Simulation summary

| Compound | Space group | Case | Theory | Result | observed |
|---|---|---|---|---|---|
| PtCd | No. 123 | - | anisotropic Eliashberg theory in PBEsol | superconducting transition temperature from anisotropic Eliashberg theory 0.0 K | - |
| Ba2BiBr | No. 166 | gap: own, wavelength: 2000, thickness: 500 | r²SCAN+rVV10 with independent particles and r²SCAN+rVV10's gap | ion-clamped dielectric constant within the independent-particle approximation (IPA) 7.51 | - |
| Sc5Pt9Si7 | No. 174 | (21-31) surface plane | r²SCAN | surface energy σ 1.6 J/m2 | - |
| inverse perovskite La3InN | - | - | GGA-PBEsol | temperature coefficient of the phonon-limited resistivity at room temperature 0.36 % per K | - |
| Cs2LiScI6 | Fm-3m | - | HSE | theoretical VBM–CBM gap 3.2 eV | - |
| KInSe2 | No. 166 | - | HSE | theoretical smallest direct gap 2.16 eV | KInSe2 (C2/c): band gap = 2.71 eV (film, UV/visible spectroscopy) |
| KSbS2 | No. 166 | - | r²SCAN+rVV10 | net magnetization 0.0 μ_B/atom | - |
| SrZnAl3 | No. 107 | - | r²SCAN | product λ⟨ω²⟩ of EPC constant and mean square phonon frequency 172.4 meV²; r2SCAN logarithmically averaged phonon energy ħω_log 20.7 meV | - |